How well do first-principles methods describe C10H6Cu2N4 (C2/c)?

Volume
- expt.: 11.91 Å³/atom (100 K, diffraction)
- calculated, r²SCAN+rVV10: 11.18 Å³/atom